* trigonal Mg2CdZnO4 (P3m1), P3m1 order with 30% unlike pairs: MACE-MPA-0 (machine-learned potential) energy relative to the P3m1 order with 40% unlike pairs 4.462 meV/atom
* cubic Ta3SiC4 (P-43m), +1% uniaxial strain along [001]: GGA-PBEsol volume 13.0 Å³/atom
* orthorhombic CoAgSn8 (C222): optB86b-vdW volume 24.0 Å³/atom
* monoclinic Cu5NiSn2 (Pm): PET-OMat-S (machine-learned potential) formation energy -0.04 eV/atom
* tetragonal Ga4AlPAs4 (I-4m2): r2SCAN+D3(BJ) volume 22.0 Å³/atom
* orthorhombic SiO2 (Imma), +0.8% biaxial strain in the (100) plane: r2SCAN meta-GGA (remark: without LO-TO splitting) highest zone-center phonon frequency 1241 cm-1; vs expt.: unstrained SiO2 (P42/mnm): highest zone-centre phonon 966.2 cm⁻¹ (Raman)
* orthorhombic TaNbAl6 (Cmmm): GGA-PBEsol (remark: without LO-TO splitting) highest zone-center phonon frequency 397 cm-1
* trigonal Sc2Ge2Te5 (P-3m1), -1% biaxial strain in the (11-20) plane: r2SCAN+rVV10 lattice constant a 4.145 Å, lattice constant c 16.91 Å, density 5.719 g/cm³, mean distance to the nearest neighbour 2.893 Å, shortest distance from Sc to its first shell of neighbours 2.829 Å, longest distance from Sc to its first shell of neighbours 3.074 Å
* cubic Al (Im-3m): rSCAN (remark: doubtful) mean Fermi velocity 16.88 10⁵ m/s
* LaYAl2O6 (Fm-3m): GGA-PBEsol hole mass (harmonic mean over directions) 0.783 m_e, shear modulus (Hill average) 144.2 GPa, Young's modulus (Hill average) 352.8 GPa, elastic constant C11 381.9 GPa, elastic constant C12 127.5 GPa
* rhombohedral GaN (R-3m): GGA-PBE calculated smallest direct gap 1.219 eV; vs expt.: GaN (wurtzite, P63mc): band gap 3.51 eV (2 K)
* GeSiO4 (P-421m), -2.4% biaxial strain in the (100) plane: GGA-PBEsol calculated band gap 3.35 eV
* orthorhombic Ba2Hf2O5S (Pmmm): GGA-PBE lattice constant a 4.170 Å, lattice constant b 4.778 Å, lattice constant c 8.388 Å, density 7.389 g/cm³, mean distance to the nearest neighbour 2.289 Å, shortest distance from O to its first shell of neighbours 2.062 Å
* InAlO3 (R3c), +3% biaxial strain in the (0001) plane: GGA-PBE calculated band gap 1.93 eV
* SnGe2O6 (C222): GGA-PBE mean electron effective mass 0.37 m_e
* AgAsS (Pnma): MACE-MPA-0 (machine-learned potential) formation energy -0.09 eV/atom
* monoclinic ScAlB2N4 (Pm): GGA-PBE static dielectric constant 15.4
* LiH (Fm-3m), -3.6% biaxial strain in the (111) plane: PBE+D2 energy relative to the unstrained cell 9.266 meV/atom, mean in-plane stress, positive in tension -6.189 GPa
* Ba2MnTeO6 (I4/mmm): r2SCAN meta-GGA net magnetic moment 0.00 μB/atom
* α-CsPbCl3: GGA-PBEsol calculated band gap 1.83 eV
* monoclinic CdIn2Se2Te2 (C2): SevenNet-l3i5 (machine-learned potential) volume 34.1 Å³/atom
* monoclinic In4GaPSb4 (Cm): PET-MAD-S 1.6+D3(BJ) (machine-learned potential) shear modulus (Hill average) 23.65 GPa, Young's modulus (Hill average) 61.08 GPa, Poisson's ratio (Hill average) 0.291, Vickers hardness (empirical estimate) 3.571 GPa, longitudinal speed of sound in a polycrystal 3.794 km/s, transverse speed of sound in a polycrystal 2.058 km/s
* rhombohedral Mg2SnGeO6 (R3), +2% biaxial strain in the (11-20) plane: MACE-MPA-0 (machine-learned potential) energy relative to the unstrained cell 8.224 meV/atom, mean in-plane stress, positive in tension 5.956 GPa
* SbTe (P-3m1): rev-vdW-DF2 volume 32.3 Å³/atom
* h-BN (P63/mmc): GW (G0W0 from PBE) calculated band gap 5.12 eV; vs expt.: band gap 6.4 eV (hexagonal, approximate)
* HT-clinoenstatite MgSiO3, +3% biaxial strain in the (001) plane, other dimensions held: r2SCAN meta-GGA calculated smallest direct gap 5.389 eV; vs expt.: unstrained MgSiO3 (enstatite, Pbca): band gap 8.8 eV (300 K, normal-incidence specular reflectance)
* trigonal In2PAs (P3m1): PBE+D3(BJ) volume 27.3 Å³/atom
* C54 TiSi2: WC density of states within about 0.2 eV of the Fermi level 0.355 states/eV per atom
* anti-NiAs-type NbN, -1% biaxial strain in the (10-10) plane: SCAN calculated band gap 0.00 eV; vs expt.: unstrained NbN (Fm-3m): band gap 0 eV (a metal, no gap)
* rhombohedral Mg2Cd4ZnS7 (R-3m), +2% biaxial strain in the (0001) plane, other dimensions held: GGA-PBE calculated smallest direct gap 0.581 eV
* TiO2(B) (C2/m), -1.5% biaxial strain in the (001) plane: GGA-PBEsol (remark: doubtful) hole mass (harmonic mean over directions) 3.735 m_e; vs expt.: unstrained TiO2 (anatase, I41/amd): hole mass 0.8 m_e (298 K)
* rhombohedral NaPd4Sb2 (R-3m): MS2 density of states within about 0.2 eV of the Fermi level 0.503 states/eV per atom